Task: estimate the revPBE+D3 result for monoclinic potassium lutetium tungstate.
Answer: frequency of the highest optical mode at Γ with LO–TO splitting 916 1/cm

Task: estimate the optB88-vdW result for TaCl₃ (tantalum trichloride) (C2/m, monoclinic).
Answer: volume per atom 23.2 Å^3/atom
In experiments on TaCl3 (Fd-3m), the volume is 41.17 Å³/atom (diffraction).

Q: What does PBE0 give for kamiokite (Mo₃Fe₂O₈)?
A: The heat of formation is -1.87 eV atom⁻¹.

Q: What does HSEsol give for seligmannite CuPbAsS₃?
A: The volume per atom is 22.2 Å^3/atom.
In experiments on CuPbAsS3 (Pmn21), the volume is 22.44 Å³/atom (diffraction).

Q: What does revPBE give for CrB-type NiPr?
A: The heat of formation is -0.29 eV atom⁻¹.
Experimentally, it has a formation enthalpy of -56.19 kJ/mol (powder, high-temperature direct synthesis calorimetry).

Q: What does PBE give for Cr (Im-3m)?
A: The vL is 6.96 km s⁻¹, the transverse speed of sound is 4.16 km s⁻¹ and the Debye temperature (ΘD) is 597 K.
Measurements on it find a longitudinal speed of sound of 6.65 km/s (isotropic), a transverse speed of sound of 4.03 km/s (polycrystal, 293 K) and a Debye temperature of 610 K.

Q: What does PBE+D3 give for EuB₆ (europium hexaboride) (Pm3̄m, cubic)?
A: The total magnetic moment per atom is 0.97 μB per atom.
When it is measured, the saturation moment per atom is 1 μB (cubic hexaboride).

Q: What does BLYP give for Zn2PN3 (Cmc21)?
A: The volume per atom is 11.1 Å^3/atom.

Task: estimate the HSE06 with spin-orbit coupling result for Cu₂Cs₃I₅ (Pnma, orthorhombic) (at the r2SCAN+rVV10 geometry).
Answer: calculated electronic band gap 3.68 eV
In the lab, it shows a band gap of 3.8 eV (single crystal).

Task: estimate the PBE+U result for Mo₁₀Ag₆O₃₃ (P1̄, triclinic) (remark: it relaxed far from the starting structure).
Answer: cell length a 7.578 angstrom, cell length b 9.037 angstrom, unit-cell edge length c 11.741 angstrom, unit cell angle ∠(b, c) 73.76 deg, interaxial angle β 75.71 deg and interaxial angle gamma 72.41 deg

Task: estimate the r2SCAN result for spinel manganese ferrite.
Answer: C66 82.7 GPa

Task: estimate the HSE06 result for Mo₂BC (molybdenum borocarbide) (Cmcm, orthorhombic).
Answer: Debye temperature (ΘD) 754 K
Experiment gives it a Debye temperature of 529 K (complex orthorhombic, calorimetric, nominal composition).

Q: What does PBE+D3 give for B2 AgLa?
A: The aggregate shear modulus is 15.1 GPa, the aggregate Young's modulus is 41.7 GPa, the effective isotropic Poisson ratio is 0.376, the C11 is 65.5 GPa, the C12 is 51.6 GPa and the C13 is 51.6 GPa.
In the lab, it shows a C11 of 60.3 GPa (270 K, elastic constant measurement) and a C12 of 43.2 GPa (270 K, elastic constant measurement).

Task: estimate the revPBE, Reuss's bound, as under hydrostatic pressure result for MnSiO₃ (manganese metasilicate) (P2₁/c, monoclinic).
Answer: compression modulus 109 GPa
Measurements on MnSiO3 (P21/c) find a bulk modulus of 102 GPa (clinopyroxene P21/c).

Q: What does PBE0 give for hexagonal chromium monohydride?
A: The compression modulus is 96 GPa.
Experimentally, it has a bulk modulus of 248 GPa (298 K, DAC XRD compression).

Task: estimate the r²SCANh result for α-Bi₂O₅Se.
Answer: heat of formation -1.17 eV atom⁻¹
As measured, it has a formation enthalpy of -902.5 kJ/mol (298.15 K, determinations scatter widely, none recommended, solution calorimetry).

Q: What does optB88-vdW give for ZnDyCsTe₃ (Cmcm, orthorhombic)?
A: The heat of formation is -1.15 eV atom⁻¹.

Q: What does r²SCAN0 give for delafossite copper gallium oxide (R3̄m, rhombohedral) (remark: the highest polar mode's)?
A: The TO phonon frequency at Γ is 645 1/cm.

Task: estimate the revPBE result for GaY (Cmcm, orthorhombic).
Answer: heat of formation -0.66 eV atom⁻¹
In experiments on it, the formation enthalpy is -140 kJ/mol, or -0.74 eV/atom (powder, high-temperature direct synthesis calorimetry).

Q: What does revPBE+D3 give for cubic perovskite KTO (remark: the highest of several)?
A: The long-wavelength LO phonon frequency ωLO is 782 1/cm.

Q: What does RPBE give for scacchite (manganese chloride) (R3̄m, rhombohedral) (remark: in its own antiferromagnetic order)?
A: The total magnetic moment per atom is 0.00 μB per atom.

Q: What does vdW-DF-cx give for MoPt2-type Pt₂V (Immm, orthorhombic)?
A: The heat of formation is -0.57 eV atom⁻¹.
In the lab, it shows a formation enthalpy of -111.6 kJ/mol, or -0.3856 eV/atom (direct synthesis calorimetry at 1473 K).

Q: What does r²SCAN0 give for β-cadmium diphosphide (P4₃2₁2, tetragonal)?
A: The cell length a is 5.300 angstrom and the unit-cell edge length c is 19.778 angstrom.
In the lab, CdP2 (P43212) shows a = 5.28, c = 19.7 Å (tetragonal).

Task: estimate the vdW-DF-cx result for Ta₂Ba₃Se₉ (P2₁/c, monoclinic).
Answer: cell length a 7.271 angstrom, cell length b 12.287 angstrom, unit-cell edge length c 17.455 angstrom and interaxial angle β 97.33 deg
When Ta2Ba3Se9 (P21/c) is measured, a = 7.358, b = 12.374, c = 17.593 Å (monoclinic Ba3TM2Se9 type, 273 K, single-crystal XRD, on the paper's own axes).

Q: What does BLYP give for jalpaite (CuAg₃S₂) (remark: it relaxed far from the starting structure)?
A: The heat of formation is -0.11 eV atom⁻¹.

Task: estimate the rev-vdW-DF2 result for tetragonal dimanganese boride (I4/mcm, tetragonal).
Answer: volume per atom 8.7 Å^3/atom
Experiment gives Mn2B (I4/mcm) a volume of 9.29 Å³/atom (diffraction).

Q: What does HISS give for tetragonal cadmium phosphide (based on the r2SCAN crystal structure)?
A: The calculated electronic band gap is 1.00 eV.
Measurements on Cd3P2 (P42/nmc) find a band gap of 0.55 eV (bulk).

Task: estimate the PBE0 result for Ga2SnGeS6 (Fdd2).
Answer: cell length a 7.241 angstrom, cell length b 45.620 angstrom and unit-cell edge length c 11.980 angstrom
When it is measured, a = 7.229, b = 45.366, c = 11.607 Å (298 K, diffraction, on the paper's own axes).

Q: What does rev-vdW-DF2 give for CsCl-type RhGd?
A: The vL is 3.72 km s⁻¹, the transverse speed of sound is 1.60 km s⁻¹ and the Debye temperature (ΘD) is 198 K.
As measured, RhGd (Pm-3m) has a Debye temperature of 198 K (CsCl type, polycrystal, calorimetric, heat pulse calorimetry).

Task: estimate the AM05 result for PbCl2-type barium bromide.
Answer: volume per atom 34.0 Å^3/atom
When BaBr2 (Pnma) is measured, the volume is 33.90 Å³/atom (diffraction).

Q: What does PBE+D3 give for half-Heusler titanium cobalt antimonide?
A: The Ti spin moment is 0.00 μB and the Co spin moment is 0.00 μB.

Q: What does HSEsol give for Bi3O4Cl (C2/c)?
A: The heat of formation is -1.23 eV atom⁻¹.